Task: estimate the DFT-r2SCAN result for Li4NbO4 (I4/m).
Answer: reflectance contrast between polarisations at 555 nm 80 points

Q: What does r2SCAN's bands fitted to HSE06's (with spin-orbit coupling) give for MgHgCd2Se4 (I-42m)?
A: The HSE06+SOC band gap of the bands used is 1.50 eV.

Task: estimate the DFT-r2SCAN result for SrOs3RhB4 (I-4).
Answer: magnetization M 0.00 μB/atom

Task: estimate the DFT-HSE06 result for LaTiS3 (Pnma).
Answer: calculated VBM–CBM gap 1.25 eV

Q: What does DFT-HSE06 give for magnesium niobate (R3)?
A: The calculated direct band gap is 4.96 eV.
Measurements on MgNb2O6 (Pbcn) find an optical gap of 4.2 eV (single crystal, 15 K, optical absorption edge).

Q: What does DFT-PBEsol give for AlWO4 (Pmn21)?
A: The mean atomic volume is 10.9 Å³/atom.
When AlWO4 (C2/m) is measured, the volume is 9.78 Å³/atom (diffraction).

Q: What does r2SCAN+rVV10 give for Ge4Te3S (R3m)?
A: The bulk modulus is 39 GPa.

Task: estimate the DFT-r2SCAN result for CaScB3O7 (Cmm2).
Answer: mean atomic volume 8.8 Å³/atom